Computed values

1. tetragonal MgCdHg2S4 (space group P4mm, No. 99): DFT-PBEsol density of states within about 0.2 eV of the Fermi energy 0.255 states/eV per atom
2. orthorhombic RhNiAg2Al4 (space group Imm2, No. 44): DFT-HSE06 density of states within about 0.4 eV of the Fermi energy 0.243 states/eV per atom
3. rhombohedral Y3TiO6 (space group R3, No. 146): DFT-r2SCAN max. atomic spin moment ms 0.727 μ_B
4. monoclinic Pb2NbN3 (space group C2/c, No. 15): DFT-HSE06 theoretical band gap Eg 2.0 eV
5. hexagonal delafossite ScCuO2, shear strain of +2.4% between the [1-100] and [11-20] directions: DFT-HSE06 theoretical band gap Eg 3.7 eV [measured: unstrained ScCuO2 (phase not stated): optical gap = 3.3 eV]
6. Ca2IrNi3P4 (space group P-4m2): r2SCAN+SOC density of states within about 0.2 eV of the Fermi energy 0.531 states/eV per atom
7. rhombohedral Sr2PtAl (space group R3m, No. 160): TPSS density of states within about 0.2 eV of the Fermi energy 0.817 states/eV per atom, average Fermi velocity 4.188 10⁵ m/s
8. orthorhombic MgMnO3 (space group Cmcm, No. 63): LDA+U (remark: not the ground state) net magnetic moment μ 0.6 μB/atom
9. rhombohedral NaLiCa2I6 (space group R3, No. 146): DFT-r2SCAN volume per atom 38 A^3/atom
10. monoclinic Na6Si2O7 (sodium pyrosilicate) (space group P2/c, No. 13), ε_biax = +1% in the (001) plane: PET-MAD-S 1.6 (machine-learned potential) volume per atom 13 A^3/atom
11. tetragonal Co6AlGa (space group P4/mmm, No. 123), ε_biax = -0.75% in the (110) plane: rMS-RPBEl net magnetic moment μ 1.1 μB/atom
12. monoclinic Hf3TiRh4As4 (space group Pm, No. 6): DFT-r2SCAN ρ 11.28 g/cm^3, average nearest-neighbour interatomic distance 2.547 Å, a-axis lattice constant 6.527 Å, b 3.879 Å, unit-cell parameter c 7.530 Å, conventional unit cell angle β 90.20 deg
13. CdHgZn8Se6Te4 (space group C2): SOGGA volume per atom 25 A^3/atom
14. cubic Mn2CuCd (space group F-43m, No. 216): PET-OMat-S (machine-learned potential) volume per atom 15 A^3/atom
15. trigonal CsHgInCl6 (space group P312, No. 149): DFT-HSE06 compression modulus 19 GPa
16. triclinic SrCaPdNiAs4 (space group P1, No. 1), -0.5% strain applied along the [100] axis: DFT-r2SCAN theoretical band gap Eg 0.0 eV
17. In4BNSb4 (space group R3m): PET-OMat-S (machine-learned potential) volume per atom 28 A^3/atom
18. rhombohedral Sb2Se2Te (space group R-3m, No. 166): TPSSh theoretical smallest direct gap 0.871 eV
19. orthorhombic LiCuS (space group Cmcm, No. 63): PET-MAD-S 1.6 (machine-learned potential) volume per atom 15 A^3/atom
20. orthorhombic MnRhNiIn (space group Pmmm, No. 47): DFT-HSE06 density of states within about 0.2 eV of the Fermi energy 0.202 states/eV per atom, near-EF spin polarization 4.17 %, max. atomic spin moment ms 4.282 μ_B
21. rhombohedral SrLi2Au2Al2 (space group R-3m, No. 166), lattice fixed to that of SrMg2Au2Al2: DFT-HSE06 theoretical band gap Eg 0.0 eV
22. trigonal ZrTa3Si2C6 (space group P3m1, No. 156): PET-OMAD-S (machine-learned potential) VRH shear modulus G 74.62 GPa, E_VRH 198.7 GPa, elastic tensor component C11 320.0 GPa, elastic tensor component C12 126.1 GPa, elastic tensor component C13 139.4 GPa, elastic tensor component C33 321.3 GPa
23. tetragonal Ga2Al4P3Sb3 (space group P-4m2, No. 115), ε_biax = -3.6% in the (001) plane: HSE12s electron effective mass 0.27 m_e
24. orthorhombic Hf4CoGa3 (space group Pmm2, No. 25): DFT-r2SCAN theoretical band gap Eg 0.0 eV
25. orthorhombic TiNbW2Al12 (space group Pmmm, No. 47), +0.5% strain applied along the [100] axis: PET-OMAD-S (machine-learned potential) volume per atom 15 A^3/atom
26. Ni2ZrSnO6 (space group R3), spins ferromagnetic: HLE17 (remark: doubtful) directionally averaged hole effective mass (harmonic mean) 2.140 m_e
27. orthorhombic GaAl3P2As2 (space group Amm2, No. 38): DFT-PBEsol volume per atom 22 A^3/atom
28. Ga4Al4P5As3 (space group P3m1): DFT-r2SCAN theoretical smallest direct gap 1.417 eV
29. LaInS2 (space group R-3m), +1.5% biaxial strain in the (0001) plane: DFT-PBEsol theoretical band gap Eg 1.3 eV
30. monoclinic C4H6O2 (space group P2_1/c, No. 14): PET-OMat-S+D3(BJ) (machine-learned potential) volume per atom 9 A^3/atom [measured: volume = 8.96 Å³/atom (180 K, diffraction)]
31. hexagonal KBaAs (space group P-62m, No. 189): DFT-PBEsol elastic tensor component C33 53.37 GPa, elastic tensor component C44 15.40 GPa, Poisson's ratio (Hill) 0.277, longitudinal sound velocity vl (polycrystalline) 3.368 km/s, S-wave velocity of the polycrystalline material 1.871 km/s, Debye temperature ΘD from the average sound velocity 191.8 K
32. orthorhombic IrF4 (iridium tetrafluoride) (space group Fdd2, No. 43): DFT-PBEsol density of states within about 0.2 eV of the Fermi energy 0.699 states/eV per atom, near-EF spin polarization -89.59 %, max. atomic spin moment ms 0.657 μ_B